LaTi3O6 in Cc was studied in r2SCAN+U, where its shear modulus equals 41 GPa and its Young's modulus equals 110 GPa.

Within r2SCAN, TaReB4 in P-6m2 is found to have a density of 11.76 g/cm³, an energy above competing phases of 182 meV/atom, a cohesive energy of 7.13 eV/atom and a states at Fermi level of 0.19 per eV per atom.

Within r2SCAN+U, CsCeMnCl7 in P42/mmc is found to have a density of 3.25 g/cm³ and an energy above competing phases of 64 meV/atom.

Within r2SCAN, TaMo4C in P4/nmm is found to have a formation energy of -0.24 eV/atom.

Within r2SCAN, Ba3Zn3N4 in P4/mmm is found to have a largest atomic moment of 0.27 μB, a magnetisation of 0.00 T and a size of the spin polarisation at Fermi level of 0.00 %.

Within the Hubbard-I limit (on PBEsol, with multiplets scaled to measurement), CeHSe in I41md is found to have a f ion's valence in the Hubbard-I limit of 3 and an energy to bring an electron from the filled bands into the f shell, in the Hubbard-I limit of 5.5 eV.

NiZnAsBr in I4/mmm was studied in r2SCAN+rVV10, where its formation energy equals -0.31 eV/atom.

FeMoO4 in Pnc2 was studied in r2SCAN+U, where its net magnetic moment equals 0.00 μB/atom.